Simulation summary

According to PBEsol, C3 Ta1 W1 Zr1 [P-3m1, #164] has an a of 3.165 Å, a cell parameter along the c axis of 15.49 Å, a volumetric mass density of 12.16 g/cm3, a ⟨dNN⟩ of 2.221 Å, a shortest center-to-vertex distance in the Ta coordination polyhedron of 2.221 Å and a longest Ta–X distance (X = first-shell neighbor) of 2.234 Å.
At the PBE level, Au1 Cu2 [P-3m1, #164] shows an a of 2.782 Å, a cell parameter along the c axis of 6.429 Å, a volumetric mass density of 12.49 g/cm3 and a ⟨dNN⟩ of 2.601 Å.
In experiments on Al1 F5 Fe1 (Immm), a = 3.557, b = 6.203, c = 7.429 Å (diffraction, on the paper's own axes). According to PBEsol, Al1 F5 Fe1 [Immm, #71] (+1.5% [010] uniaxial strain) has an a of 3.575 Å, a b of 6.293 Å, a cell parameter along the c axis of 7.481 Å, a volumetric mass density of 3.509 g/cm3, a ⟨dNN⟩ of 1.831 Å and a shortest center-to-vertex distance in the Fe coordination polyhedron of 1.931 Å.
According to r2SCAN, Ag3 Au2 In1 Sn2 [Pm, #6] (-1.6% [001] uniaxial strain) has an a of 5.672 Å, a b of 4.221 Å, a cell parameter along the c axis of 7.004 Å, a volumetric mass density of 10.74 g/cm3, a ⟨dNN⟩ of 2.829 Å and a shortest center-to-vertex distance in the Ag coordination polyhedron of 2.815 Å.
Experimentally, unstrained NiMn (Pm-3m) has a = 2.98 Å (diffraction). At the PBEsol level, B2 NiMn [Pm-3m] (-3% uniaxial strain along [111]) shows an a of 2.859 Å, a volumetric mass density of 8.081 g/cm3, a ⟨dNN⟩ of 2.415 Å, a shortest center-to-vertex distance in the Ni coordination polyhedron of 2.415 Å, a longest Ni–X distance (X = first-shell neighbor) of 2.496 Å and a mean transverse strain ε_trans of 0.674 %.
At the PBEsol level, ordered Mg0.5Zn0.5S0.5Se0.5 [P3m1, #156] shows an a of 4.002 Å, a cell parameter along the c axis of 6.499 Å, a volumetric mass density of 3.697 g/cm3, a ⟨dNN⟩ of 2.384 Å, a shortest center-to-vertex distance in the Se coordination polyhedron of 2.454 Å and a longest Se–X distance (X = first-shell neighbor) of 2.590 Å.
Measurements on CaSi (Cmcm) find a = 4.59, b = 10.795, c = 3.91 Å (diffraction, on the paper's own axes) and a density of 2.39 g/cm³. At the PBE level, CrB-type CaSi shows an a of 4.538 Å, a b of 10.76 Å, a cell parameter along the c axis of 3.899 Å, a volumetric mass density of 2.377 g/cm3 and a ⟨dNN⟩ of 2.768 Å.
According to PBE+D3(BJ), Li1 P5 Y1 Zn6 [I4mm, #107] (under 0.5 GPa) has an a of 3.797 Å, a cell parameter along the c axis of 30.83 Å, a volumetric mass density of 4.803 g/cm3, a ⟨dNN⟩ of 2.514 Å, a shortest center-to-vertex distance in the P coordination polyhedron of 2.355 Å and a longest P–X distance (X = first-shell neighbor) of 2.570 Å.
According to r2SCAN+D3(BJ), TaWS2Se2 [P3m1] has an a of 3.307 Å, a cell parameter along the c axis of 25.31 Å, a volumetric mass density of 8.130 g/cm3, a ⟨dNN⟩ of 2.489 Å, a shortest center-to-vertex distance in the Se coordination polyhedron of 2.539 Å and a longest Se–X distance (X = first-shell neighbor) of 2.576 Å.
According to PBEsol, ordered In0.5Ga0.5P [P3m1, #156] has an a of 3.984 Å, a cell parameter along the c axis of 6.590 Å, a volumetric mass density of 4.518 g/cm3, a ⟨dNN⟩ of 2.405 Å, a shortest center-to-vertex distance in the In coordination polyhedron of 2.491 Å and a longest In–X distance (X = first-shell neighbor) of 2.542 Å.
As measured, PtCu (R-3m) has a = 2.7, c = 12.9 Å (L1_1 (rhombohedral, ordered)). As measured, PtCu (hongshiite, R-3m) has a density of 15.75 g/cm³. According to PBE, L11 PtCu has an a of 2.740 Å, a cell parameter along the c axis of 12.96 Å, a volumetric mass density of 15.29 g/cm3 and a ⟨dNN⟩ of 2.677 Å.
According to r2SCAN, Al1 As6 In6 P1 [Cm, #8] has an a of 14.10 Å, a b of 4.248 Å, a cell parameter along the c axis of 12.76 Å, a volumetric mass density of 5.225 g/cm3, a ⟨dNN⟩ of 2.574 Å and a ∠(a, c) of the conventional cell of 95.70 degrees.
According to PBE, ordered Ga0.75Al0.25P0.75As0.25 [Cm, #8] (under biaxial strain of +0.8% in the (001) plane) has an a of 7.930 Å, a b of 7.931 Å, a cell parameter along the c axis of 6.798 Å, a volumetric mass density of 3.863 g/cm3, a ⟨dNN⟩ of 2.400 Å and a shortest center-to-vertex distance in the Al coordination polyhedron of 2.384 Å.
At the PBEsol level, Ge4 Si5 Sn3 [P3m1, #156] (under biaxial strain of -1.5% in the (0001) plane) shows an a of 4.014 Å, a cell parameter along the c axis of 20.36 Å, a volumetric mass density of 4.600 g/cm3, a ⟨dNN⟩ of 2.449 Å, a shortest center-to-vertex distance in the Si coordination polyhedron of 2.367 Å and a longest Si–X distance (X = first-shell neighbor) of 2.517 Å.
At the PBEsol level, La1 Mn1 Zn2 [P4/mmm, #123] (under biaxial strain of -0.75% in the (001) plane) shows an a of 3.184 Å, a cell parameter along the c axis of 7.196 Å, a volumetric mass density of 7.390 g/cm3, a ⟨dNN⟩ of 2.754 Å, a shortest center-to-vertex distance in the Zn coordination polyhedron of 2.611 Å and a longest Zn–X distance (X = first-shell neighbor) of 2.646 Å.
According to PBE, N3 Nb5 V1 [Cm, #8] (under biaxial strain of -1.5% in the (001) plane) has an a of 5.158 Å, a b of 8.982 Å, a cell parameter along the c axis of 4.990 Å, a volumetric mass density of 8.012 g/cm3, a ⟨dNN⟩ of 2.092 Å and a shortest center-to-vertex distance in the Nb coordination polyhedron of 2.117 Å.
In experiments on unstrained Nb1 P1 (tetragonal, I41md), the density is 6.5 g/cm³ (298 K). According to PBEsol, Nb1 P1 [P-6m2, #187] (under biaxial strain of +1% in the (0001) plane) has an a of 3.324 Å, a cell parameter along the c axis of 3.296 Å, a volumetric mass density of 6.524 g/cm3, a ⟨dNN⟩ of 2.529 Å, a shortest center-to-vertex distance in the P coordination polyhedron of 2.529 Å and a longest P–X distance (X = first-shell neighbor) of 2.529 Å.
According to r2SCAN+D3(BJ), ordered HfS0.5SeTe0.5 [P3m1, #156] has an a of 3.768 Å, a cell parameter along the c axis of 12.59 Å, a volumetric mass density of 7.236 g/cm3, a ⟨dNN⟩ of 2.660 Å, a shortest center-to-vertex distance in the Hf coordination polyhedron of 2.559 Å and a longest Hf–X distance (X = first-shell neighbor) of 2.867 Å.
At the PBEsol level, Au3 Ni3 Sn2 [P-6m2, #187] shows an a of 5.852 Å, a cell parameter along the c axis of 4.252 Å, a volumetric mass density of 13.22 g/cm3 and a ⟨dNN⟩ of 2.688 Å.
At the PBE level, Ga3NAs2 [P3m1] shows an a of 3.808 Å, a cell parameter along the c axis of 9.381 Å, a volumetric mass density of 5.259 g/cm3, a ⟨dNN⟩ of 2.232 Å, a shortest center-to-vertex distance in the N coordination polyhedron of 1.961 Å and a longest N–X distance (X = first-shell neighbor) of 1.961 Å.
Experimentally, Pt2Si (P-62m) has a = 6.54, c = 3.606 Å (β, Fe2P type) and a density of 16.271 g/cm³ (β, Fe2P type, X-ray density). At the PBEsol level, Pt2Si [P-62m] shows an a of 6.491 Å, a cell parameter along the c axis of 3.544 Å, a volumetric mass density of 16.11 g/cm3, a ⟨dNN⟩ of 2.420 Å, a shortest center-to-vertex distance in the Si coordination polyhedron of 2.371 Å and a longest Si–X distance (X = first-shell neighbor) of 2.521 Å.
According to r2SCAN, ZrTiGe2Si2 [P2] has an a of 5.048 Å, a b of 8.658 Å, a cell parameter along the c axis of 5.110 Å, a volumetric mass density of 5.820 g/cm3, a ⟨dNN⟩ of 2.641 Å and a ∠(a, c) of the conventional cell of 119.5 degrees.
According to rev-vdW-DF2, a sheet of GeSb2S4 has an a of 3.841 Å, a ⟨dNN⟩ of 2.656 Å, a thickness d from the bottommost to the topmost atom of 10.06 Å, a shortest center-to-vertex distance in the S coordination polyhedron of 2.510 Å and a longest S–X distance (X = first-shell neighbor) of 2.887 Å.
According to PBEsol, Mo1 N2 Ti1 [P-3m1, #164] has an a of 2.833 Å, a cell parameter along the c axis of 5.530 Å, a volumetric mass density of 7.421 g/cm3, a ⟨dNN⟩ of 2.128 Å, a shortest center-to-vertex distance in the N coordination polyhedron of 2.114 Å and a longest N–X distance (X = first-shell neighbor) of 2.170 Å.